First-principles data

- hcp Tc (space group P63/mmc): GGA-PBE volume 14.4 Å³ per atom [measured: volume 14.30 Å³/atom (diffraction)]
- CdZnO2 (space group P4/mmm): r²SCAN (remark: doubtful: the gap is so narrow that the bands may be crossed or inverted) theoretical smallest direct gap 1.861 eV